Calculated properties

When monoclinic GeSi₃O₈ (space group C2/m) ((100)-plane biaxial strain: -1%) is calculated with HSE06@PBE, the calculated band-gap energy is 6.13 eV.
We ran r2SCAN meta-GGA on BaSrNb2O6 (space group Fm-3m) (+0.5% biaxial strain in the (001) plane) and found that its calculated band-gap energy is 0.00 eV.
We ran HSE06@PBE on CaMg2Bi2 (space group P-3m1) and found that its calculated band-gap energy is 1.16 eV.
We ran revPBE+SOC on trigonal Sn₂CuAu (space group P3̄m1) and found that its calculated band-gap energy is 0.00 eV.
When trigonal Sn₃SSe₅ (space group P3m1) ((0001)-plane biaxial strain: +2%) is calculated with HSE06@PBE, the calculated band-gap energy is 0.89 eV. Experiment gives unstrained Sn3SSe5 (alloy, P-3m1) an optical gap of 1.41 eV (300 K, piezoreflectance).
We ran vdW-DF2 on trigonal SnHfS₃Se (space group P3m1) and found that its calculated band-gap energy is 0.76 eV.
When orthorhombic KGe₃P₃ (space group Pmc2₁) ((001)-plane biaxial strain: +2.4%) is calculated with HSE03, the calculated band-gap energy is 1.39 eV.
We ran GW (G0W0 from PBE) on monoclinic SnGeO₄ (space group P2/c) and found that its calculated band-gap energy is 3.37 eV.